First-principles data

Within GGA-PBE, rhombohedral Sn4As3 [R-3m, No. 166] (remark: without LO-TO splitting) is found to have a top zone-centre optical mode of 162 cm^-1. As measured, Sn4As3 (R3m) has a highest zone-centre phonon of 178 cm⁻¹ (single crystal, polarized Raman).